r2SCAN run on InAl3N2P2 [Cm] finished: density = 3.732 g/cm³, mean distance to the nearest neighbour = 2.106 Å, lattice constant a = 13.07 Å, lattice constant b = 3.529 Å, lattice constant c = 6.205 Å, β of the conventional cell = 117.3 °
r2SCAN run on Hf2GaAl [Fm-3m] finished: density = 10.18 g/cm³, mean distance to the nearest neighbour = 2.886 Å, lattice constant a = 6.664 Å, mean distance from the Hf site to its 8 nearest neighbours = 2.886 Å
r2SCAN run on Ga3AlP2N2 [Pmm2] finished: density = 4.427 g/cm³, mean distance to the nearest neighbour = 2.074 Å, lattice constant a = 3.531 Å, lattice constant b = 7.016 Å, lattice constant c = 4.937 Å, mean distance from N to its 4 nearest neighbours = 2.030 Å
r2SCAN run on LiLaO2 [R-3m] finished: density = 4.133 g/cm³, mean distance to the nearest neighbour = 1.946 Å, lattice constant a = 3.767 Å, lattice constant c = 17.44 Å, mean distance from the Li site to its 2 nearest neighbours = 1.778 Å
HSE06 run on MgAl4As4Se [R3m] finished: density = 3.602 g/cm³, mean distance to the nearest neighbour = 2.464 Å, lattice constant a = 4.038 Å, lattice constant c = 50.03 Å, mean distance from the Mg site to its 4 nearest neighbours = 2.568 Å
r2SCAN+rVV10 run on NiC2N2Se2 [C2/m] finished: density = 3.692 g/cm³, mean distance to the nearest neighbour = 1.454 Å, lattice constant a = 10.64 Å, lattice constant b = 3.763 Å, lattice constant c = 6.160 Å, β of the conventional cell = 101.5 °
r2SCAN run on Pt3Pd6TlCd2 [C2/m] finished: density = 14.15 g/cm³, mean distance to the nearest neighbour = 2.801 Å, lattice constant a = 9.628 Å, lattice constant b = 5.795 Å, lattice constant c = 6.969 Å, β of the conventional cell = 93.65 °
PBEsol run on silver indium telluride [R-3m] finished: density = 7.617 g/cm³, mean distance to the nearest neighbour = 2.939 Å, lattice constant a = 4.199 Å, lattice constant c = 20.47 Å, mean distance from the In site to its 6 nearest neighbours = 3.017 Å; vs experiment: AgInTe2 (chalcopyrite, I-42d): density = 6.12 g/cm³ (X-ray)
r2SCAN run on stannic oxide [Fddd] finished: density = 6.102 g/cm³, mean distance to the nearest neighbour = 2.058 Å, mean distance from Sn to its 6 nearest neighbours = 2.066 Å; vs experiment: SnO2 (cassiterite, P42/mnm): density = 6.99 g/cm³ (pure material)
PBEsol run on In3AlSb4 [I-42m] finished: density = 5.369 g/cm³, mean distance to the nearest neighbour = 2.732 Å, lattice constant a = 6.429 Å, lattice constant c = 12.85 Å, mean distance from the Sb site to its 4 nearest neighbours = 2.784 Å
r2SCAN run on In5GaAs2Sb4 [P3m1] finished: density = 5.534 g/cm³, mean distance to the nearest neighbour = 2.706 Å, lattice constant a = 4.490 Å, lattice constant c = 22.01 Å, mean distance from the Ga site to its 4 nearest neighbours = 2.621 Å
PBEsol run on Ta2SiGe [P2/m] finished: density = 12.06 g/cm³, mean distance to the nearest neighbour = 2.589 Å, lattice constant a = 2.949 Å, lattice constant b = 3.799 Å, lattice constant c = 5.837 Å, β of the conventional cell = 103.2 °
r2SCAN+D3(BJ) run on aluminium sulfide [P3m1] finished: density = 2.575 g/cm³, mean distance to the nearest neighbour = 2.265 Å, lattice constant a = 3.550 Å, lattice constant c = 8.868 Å, mean distance from the S site to its first shell of neighbours = 2.289 Å; vs experiment: Al2S3 (wurtzite, P63mc): density = 2.55 g/cm³
r2SCAN run on TiNi2As2 [P-3m1] finished: density = 7.007 g/cm³, mean distance to the nearest neighbour = 2.358 Å, lattice constant a = 3.863 Å, lattice constant c = 5.779 Å, mean distance from the Ti site to its 12 nearest neighbours = 2.814 Å
r2SCAN run on ZrTa3Si2 [Fmm2] finished: density = 11.43 g/cm³, mean distance to the nearest neighbour = 2.632 Å, lattice constant a = 5.115 Å, lattice constant b = 8.922 Å, lattice constant c = 8.790 Å, mean distance from the Zr site to its 15 nearest neighbours = 3.062 Å
PBEsol run on MgMoCu2 [P4/mmm] finished: density = 7.401 g/cm³, mean distance to the nearest neighbour = 2.675 Å, lattice constant a = 2.722 Å, lattice constant c = 7.488 Å, mean distance from the Cu site to its 12 nearest neighbours = 2.698 Å
r2SCAN run on Cd4HgSe2Te3 [R3m] finished: density = 6.049 g/cm³, mean distance to the nearest neighbour = 2.734 Å, lattice constant a = 4.524 Å, lattice constant c = 55.33 Å, mean distance from the Hg site to its 4 nearest neighbours = 2.776 Å
PBEsol run on Zr2N [Pnnm] finished: density = 6.914 g/cm³, mean distance to the nearest neighbour = 2.250 Å, lattice constant a = 5.353 Å, lattice constant b = 5.385 Å, lattice constant c = 3.274 Å, shortest distance from Zr to another atom = 2.250 Å
HSE06 run on Sr3Sc2Cu2O5S2 [I4/mmm] finished: density = 4.810 g/cm³, mean distance to the nearest neighbour = 2.273 Å, lattice constant a = 4.067 Å, lattice constant c = 26.04 Å, mean distance from the S site to its 4 nearest neighbours = 2.441 Å; vs experiment: a = 4.07, c = 26.02 Å (powder X-ray diffraction)
r2SCAN run on TiSi3O8 [C2/m] finished: density = 4.277 g/cm³, mean distance to the nearest neighbour = 1.784 Å, lattice constant a = 8.535 Å, lattice constant b = 5.513 Å, lattice constant c = 4.293 Å, β of the conventional cell = 90.87 °
r2SCAN run on Sc2Mn2Ni3Rh [Fmmm] finished: density = 6.976 g/cm³, mean distance to the nearest neighbour = 2.636 Å, lattice constant a = 6.606 Å, lattice constant b = 8.220 Å, lattice constant c = 8.394 Å, mean distance from Rh to its 8 nearest neighbours = 2.653 Å
r2SCAN+D3(BJ) run on TiPtTe4 [P-3m1] finished: density = 7.868 g/cm³, mean distance to the nearest neighbour = 2.731 Å, lattice constant a = 3.931 Å, lattice constant c = 11.88 Å, mean distance from the Te site to its 3 nearest neighbours = 2.731 Å
r2SCAN run on RbNaPtH2 [R3m] finished: density = 4.081 g/cm³, mean distance to the nearest neighbour = 2.109 Å, lattice constant a = 4.768 Å, lattice constant c = 18.95 Å, mean distance from the Na site to its 7 nearest neighbours = 2.992 Å
PBEsol run on Au6As3Te2Se [Cm] (remark: doubtful) finished: density = 11.50 g/cm³, lattice constant a = 7.154 Å, lattice constant b = 11.47 Å, β of the conventional cell = 111.7 °
r2SCAN run on Ti4BN3 [Pm-3m] finished: density = 5.118 g/cm³, mean distance to the nearest neighbour = 2.148 Å, lattice constant a = 4.296 Å, mean distance from the Ti site to its 6 nearest neighbours = 2.148 Å
PBEsol run on NaInS2 [R-3m] finished: density = 4.045 g/cm³, mean distance to the nearest neighbour = 2.694 Å, lattice constant a = 3.800 Å, lattice constant c = 19.89 Å, mean distance from the Na site to its 6 nearest neighbours = 2.875 Å; vs experiment: a = 3.803, c = 19.89 Å (powder, X-ray diffraction)
r2SCAN run on InGa4Sb3P2 [Imm2] finished: density = 5.192 g/cm³, mean distance to the nearest neighbour = 2.481 Å, lattice constant a = 4.189 Å, lattice constant b = 21.04 Å, lattice constant c = 5.956 Å, mean distance from Sb to its 4 nearest neighbours = 2.659 Å
r2SCAN run on BeCd3SeTe3 [Pmm2] finished: density = 5.564 g/cm³, mean distance to the nearest neighbour = 2.655 Å, lattice constant a = 4.339 Å, lattice constant b = 4.377 Å, lattice constant c = 12.70 Å, mean distance from the Be site to its 4 nearest neighbours = 2.469 Å
r2SCAN run on Hf3TaCN3 [Pm-3m] finished: density = 13.87 g/cm³, mean distance to the nearest neighbour = 2.259 Å, lattice constant a = 4.519 Å, mean distance from the Ta site to its 6 nearest neighbours = 2.259 Å
PBEsol run on La4CuIn [P4/mmm] finished: density = 7.098 g/cm³, mean distance to the nearest neighbour = 3.229 Å, mean distance from the In site to its 8 nearest neighbours = 3.329 Å
HSE06 run on Ag4Ge2S4TeSe [Cm] finished: density = 5.104 g/cm³, mean distance to the nearest neighbour = 2.365 Å, lattice constant a = 7.221 Å, lattice constant b = 12.07 Å, lattice constant c = 6.809 Å, β of the conventional cell = 91.34 °
r2SCAN run on InGa2Al2As5 [Cm] finished: density = 4.754 g/cm³, mean distance to the nearest neighbour = 2.470 Å, lattice constant a = 21.17 Å, lattice constant b = 4.070 Å, lattice constant c = 5.754 Å, β of the conventional cell = 105.8 °